Calculated properties

Task: estimate the GGA-PBE result for L10 PtZn(110) (d_slab = 14.2 Å).
Answer: work function 4.7 eV

Task: estimate the r²SCAN result for Ge₂Pt(010) (space group Pnnm) (d_slab = 6.2 Å).
Answer: work function 4.7 eV

Task: estimate the GGA-PBE result for Ga₂PSb(112̄0) (space group R3̄m) (d_slab = 5.6 Å).
Answer: work function 4.2 eV

Task: estimate the r2SCAN+rVV10 result for a two-dimensional crystal of 1T-CrTe₂ (space group P3̄m1) (4-layer).
Answer: work function 5.5 eV

Task: estimate the GGA-PBEsol result for a (001) slab of Co₃Fe (thickness ≈ 8 Å, indexed as {111} in the underlying cubic cell, Al substituted for the outermost Fe).
Answer: work function 4.7 eV

Q: What does GGA-PBE give for CNTaTi(112̄0) (space group R3m) (d_slab = 9.2 Å)?
A: The work function is 3.6 eV.

Q: What does GGA-PBE give for the (100) surface of LaFeSi (space group P4/nmm) (12.1 Å film) (remark: doubtful)?
A: The work function is 3.2 eV.
Experiment gives LaFeSi (P4/nmm) a work function of 3.2 eV (powder).

Task: estimate the PBE+D4 result for Ag₂F(112̄0) (space group P3̄m1) (d_slab = 5.8 Å).
Answer: work function 4.7 eV

Q: What does r²SCAN give for Ti₂Zr(112̄0) (space group P6̄m2) (d_slab = 7.0 Å)?
A: The work function is 4.2 eV.

Q: What does GGA-PBEsol give for α-Cr(001) (d_slab = 4.2 Å) (remark: doubtful)?
A: The work function is 3.8 eV.
Experimentally, Cr (α, bcc, Im-3m) has a work function of 4.5 eV.

Q: What does LDA give for Ga₂Zr(010) (space group Cmmm) (d_slab = 6.5 Å)?
A: The work function is 4.3 eV.

Task: estimate the LDA result for a (100) film of NiSi (about 8 Å thick, with Ge for the outermost Si).
Answer: work function 5.0 eV

Task: estimate the r²SCAN result for MoNW(110) (space group P2/m) (d_slab = 7.4 Å).
Answer: work function 4.0 eV

Q: What does GGA-PBE give for Cu₂Ni(010) (space group Immm) (d_slab = 9.0 Å)?
A: The work function is 4.7 eV.

Task: estimate the GGA-PBEsol result for PdPtSi₂(010) (space group Pmc2₁) (d_slab = 18.2 Å).
Answer: work function 4.9 eV

Q: What does GGA-PBE give for Co₂Fe₃Ni(110) (space group P4/mmm) (d_slab = 8.1 Å)?
A: The work function is 4.8 eV.

Q: What does PBE+D3(BJ) give for a two-dimensional crystal of STeW (space group Pm) (2-layer) (remark: doubtful)?
A: The work function is 4.0 eV.

Task: estimate the optB88-vdW result for the (11-20) surface of AgAl (space group R-3m) (5.8 Å film).
Answer: work function 4.2 eV

Task: estimate the r²SCAN result for BeNi(110) (space group Pm3̄m) (d_slab = 5.5 Å).
Answer: work function 5.1 eV

Q: What does LDA give for B27 SiTi(100) (d_slab = 9.8 Å)?
A: The work function is 3.3 eV.

Q: What does GGA-PBEsol give for rock-salt SeSn(110) (d_slab = 18.9 Å)?
A: The work function is 4.2 eV.
When SeSn (Pnma) is measured, the work function is 3.9 eV.

Q: What does optB88-vdW give for the (001) surface of C49 TiSi2 (space group Cmcm) (7.1 Å film)?
A: The work function is 4.7 eV.
Experiment gives TiSi2 (Fddd) a work function of 3.95 eV.

Q: What does GGA-PBE give for GeMoSi(100) (space group I4mm) (d_slab = 8.2 Å)?
A: The work function is 4.7 eV.

Q: What does r²SCAN give for NiPdSi₂(110) (space group Pmm2) (d_slab = 11.4 Å) (remark: doubtful)?
A: The work function is 4.8 eV.

Q: What does r²SCAN give for ILa₂Ni₂(112̄0) (space group P6̄m2) (d_slab = 8.1 Å)?
A: The work function is 3.0 eV.

Task: estimate the WC result for CNNbTi(110) (space group P4/mmm) (d_slab = 6.6 Å).
Answer: work function 3.3 eV

Task: estimate the r²SCAN result for Co₃Ni₂Ru(110) (space group Pmmm) (d_slab = 6.1 Å) (remark: doubtful).
Answer: work function 5.0 eV

Q: What does GGA-PBE give for In₂P₂Sr(112̄0) (space group P6₃/mmc) (d_slab = 6.2 Å)?
A: The work function is 4.0 eV.

Q: What does GGA-PBEsol give for a (110) slab of AgLi₂Pb (approx. thickness 9 Å, Sb instead of the outermost Pb) (remark: doubtful)?
A: The work function is 3.9 eV.

Q: What does PBE+D3(BJ) give for a sheet of HfSTe (space group P3m1) (1 layer) (remark: doubtful)?
A: The work function is 4.7 eV.

Task: estimate the WC result for GeNi₂Si(010) (space group P2₁/m) (d_slab = 6.8 Å).
Answer: work function 4.5 eV

Task: estimate the r²SCAN result for HfN₃NbZr(112̄0) (space group P3m1) (d_slab = 6.4 Å).
Answer: work function 3.1 eV